Simulation summary

MACE-MPA-0 (machine-learned potential) predicts that monoclinic Ge3Si6C (Cm) (remark: without LO-TO splitting) has a highest zone-center phonon frequency of 477 cm⁻¹.
SOGGA predicts that cubic PdIn (Pm-3m) (uniaxial ε_[111] = +2.25%, ε⊥ = 0) (remark: without LO-TO splitting) has a highest zone-center phonon frequency of 149 cm⁻¹.
LDA gives L10 NiFe (P4/mmm) (remark: without LO-TO splitting) a highest zone-center phonon frequency of 311 cm⁻¹.
GGA-PBEsol gives rhombohedral Ge4SSeTe2 (R3m) (remark: doubtful: it relaxed to a cell whose proportions differ from the given one's by over 8%; without LO-TO splitting) a highest zone-center phonon frequency of 211 cm⁻¹.
GGA-PBEsol gives 4H-zinc monosulfide (uniaxially strained by +2% along [11-20]) (remark: without LO-TO splitting) a highest zone-center phonon frequency of 335 cm⁻¹. As measured, unstrained ZnS (F-43m) has a highest zone-centre phonon of 277 cm⁻¹ (Raman scattering at room temperature).
r²SCAN gives Sc4PAsBi2 (P2/m) (+3.6% shear strain between [010] and [001]) (remark: without LO-TO splitting) a highest zone-center phonon frequency of 284 cm⁻¹.
MACE-MPA-0 (machine-learned potential) predicts that tetragonal AgMn2GaTe4 (I-42m) (using the AgZn2GaTe4 cell parameters) (remark: without LO-TO splitting) has a highest zone-center phonon frequency of 190 cm⁻¹.
PET-OMAD-S+D3(BJ) (machine-learned potential) gives rhombohedral ordered AlP0.5Sb0.5 (R3m) (remark: without LO-TO splitting) a highest zone-center phonon frequency of 431 cm⁻¹.
r²SCAN predicts that monoclinic Ba2Nb2O7 (C2/m) (at 8 gigapascals) (remark: without LO-TO splitting) has a highest zone-center phonon frequency of 868 cm⁻¹.
GGA-PBEsol gives triclinic Bi4O7 (P-1) (under biaxial strain of +1.5% in the (100) plane) (remark: without LO-TO splitting) a highest zone-center phonon frequency of 607 cm⁻¹.
PET-OMat-S (machine-learned potential) predicts that orthorhombic TaTiMn (Imma) (remark: without LO-TO splitting) has a highest zone-center phonon frequency of 421 cm⁻¹.
GGA-PBEsol gives trigonal ordered Ge0.25Si0.75 (P-3m1) (remark: without LO-TO splitting) a highest zone-center phonon frequency of 491 cm⁻¹. Measurements on Ge0.25Si0.75 (diamond-type random alloy, Fd-3m) find a highest zone-centre phonon of 502 cm⁻¹ (film, 300 K, Raman scattering).